First-principles data

Cd2HfSnO6 (I4/m) by GGA-PBE -> V/N 12.9 Å3/atom
BiSbS3 (Immm, orthorhombic) by GGA-PBEsol -> V/N 23.8 Å3/atom
L12 Ag3Au by PET-OMat-S (machine-learned potential) -> V/N 17.8 Å3/atom
Mg2Zn3O5 (I-4m2, tetragonal), pressurized to 12 GPa by MACE-MPA-0+D3(BJ) (machine-learned potential) -> V/N 11.1 Å3/atom
GeSiO4 (P2, monoclinic) by PET-OMAD-S (machine-learned potential) -> V/N 13.2 Å3/atom
KLiTa2O6 (R3), at 1.5 GPa by GGA-PBE (remark: doubtful) -> V/N 12.7 Å3/atom
Ta2Se5 (I4/mmm, tetragonal) by PET-MAD-S 1.6 (machine-learned potential) -> V/N 39.0 Å3/atom
Fe7Co4Pd3 (P4/mmm) by GGA-PBE -> V/N 12.6 Å3/atom
NiAs-type MoN (P63/mmc), +4.5% biaxial strain in the (0001) plane by SevenNet-0 (machine-learned potential) -> V/N 10.7 Å3/atom [experimental value: unstrained MoN (P63mc): volume 10.01 Å³/atom (diffraction)]
NbNO (I41md), +2% uniaxial strain along [110] by PET-OMat-S (machine-learned potential) -> V/N 13.7 Å3/atom [experimental value: unstrained NbNO (P21/c): volume 10.65 Å³/atom (diffraction)]
AgBr (Fm-3m) by r2SCAN+D4 -> V/N 23.8 Å3/atom [experimental value: volume 24.04 Å³/atom (diffraction)]
HfSnSe4 (P-3m1, trigonal), pressurized to 6 GPa by PBE+D3(BJ) -> V/N 22.1 Å3/atom
GaAlO3 (R3c, rhombohedral), uniaxial strain ∥ [1-100]: +0.5% by GGA-PBEsol -> V/N 9.1 Å3/atom
LiSb2 (Cmcm, orthorhombic) by GGA-PBEsol -> V/N 23.5 Å3/atom
AuCu3-type YIn3 (Pm-3m) by SCAN -> V/N 24.2 Å3/atom [experimental value: volume 24.33 Å³/atom (diffraction)]
Y3Ti3Al2C2 (P4mm) by GGA-PBE -> V/N 18.8 Å3/atom